DFT results

At the r2SCAN meta-GGA level, ZrGaF5 in P21/c shows a cell volume per atom of 14.3 Å³/atom.

At the r2SCAN+rVV10 level, UCe3Li3Se8 in R-3m shows a cell volume per atom of 26.4 Å³/atom.

At the r2SCAN+U level, VKOF3 in Pnma shows a cell volume per atom of 14.8 Å³/atom.

At the r2SCAN meta-GGA level, Ba4Ag2Au5 in P2/m shows a cell volume per atom of 30.1 Å³/atom.

At the r2SCAN meta-GGA level, inverse Heusler GaRhMn2 shows a cell volume per atom of 13.9 Å³/atom.

According to r2SCAN+rVV10, C14H9Cl3N2 in P-1 has a cell volume per atom of 11.1 Å³/atom.

At the r2SCAN meta-GGA level, Cu2LiPSe4 in I-42m shows a cell volume per atom of 21.2 Å³/atom.

According to r2SCAN+U, Au2NiZnO6 in C2/c has a cell volume per atom of 11.6 Å³/atom.

At the r2SCAN+rVV10 level, Bi2Ga2Ca in R-3m shows a cell volume per atom of 29.5 Å³/atom.

At the r2SCAN meta-GGA level, Sc4As2PSe in P2/m shows a cell volume per atom of 20.0 Å³/atom.

At the r2SCAN meta-GGA level, SnGe2O6 in C2/c shows a cell volume per atom of 13.3 Å³/atom.

At the r2SCAN meta-GGA level, Co13Nd3B2 in P6/mmm shows a cell volume per atom of 13.3 Å³/atom. In the lab, it shows a volume of 13.35 Å³/atom (diffraction).

According to r2SCAN meta-GGA, BaSbF7 in P21/c has a cell volume per atom of 15.4 Å³/atom.

According to r2SCAN+rVV10, C26H38N2 in P-1 has a cell volume per atom of 8.1 Å³/atom.

According to r2SCAN meta-GGA, Ga2Co4MnV in R-3m has a cell volume per atom of 11.7 Å³/atom.

At the r2SCAN+rVV10 level, Pb4SeBr6 in Imm2 shows a cell volume per atom of 30.6 Å³/atom.

According to r2SCAN meta-GGA, ReNdBaN4 in P21/m has a cell volume per atom of 18.4 Å³/atom.

According to r2SCAN meta-GGA, Sm4NdCe3N8 in R-3m has a cell volume per atom of 16.3 Å³/atom.

At the r2SCAN+rVV10 level, Rb2MgThSe4 in P2/m shows a cell volume per atom of 30.2 Å³/atom.

At the r2SCAN meta-GGA level, ZnPd2Mg2Sc in Pmc21 shows a cell volume per atom of 17.8 Å³/atom.

At the r2SCAN meta-GGA level, La2Ag2In3 in Cmcm shows a cell volume per atom of 26.6 Å³/atom.

According to r2SCAN+rVV10, Cs2BeP2Se6 in C2/c has a cell volume per atom of 28.9 Å³/atom.

According to r2SCAN+rVV10, Pb3O5Te in Cmc21 has a cell volume per atom of 18.8 Å³/atom.

According to r2SCAN+rVV10, Ag3TlBr6Cl2 in C2/m has a cell volume per atom of 26.9 Å³/atom.

According to r2SCAN meta-GGA, NaOH in Pbcm has a cell volume per atom of 9.5 Å³/atom. Experimentally, NaOH (P21/m) has a volume of 10.98 Å³/atom (diffraction).

According to r2SCAN meta-GGA, In3ZnLa3 in C2/m has a cell volume per atom of 29.8 Å³/atom.

According to r2SCAN+rVV10, BiTb3Rb4S8 in R-3m has a cell volume per atom of 27.5 Å³/atom.

According to r2SCAN meta-GGA, cubic yttrium hydride oxide in F-43m has a cell volume per atom of 12.2 Å³/atom.

At the r2SCAN meta-GGA level, TaIrAu in Imm2 shows a cell volume per atom of 16.2 Å³/atom.

At the r2SCAN meta-GGA level, Al2Pb3F12 in P21/c shows a cell volume per atom of 13.4 Å³/atom. Measurements on it find a volume of 13.47 Å³/atom (293 K, diffraction).

At the r2SCAN meta-GGA level, YMg4Au2 in P42/mnm shows a cell volume per atom of 21.5 Å³/atom.

At the r2SCAN meta-GGA level, Ta4MgSe8 in P63/mmc shows a cell volume per atom of 21.7 Å³/atom.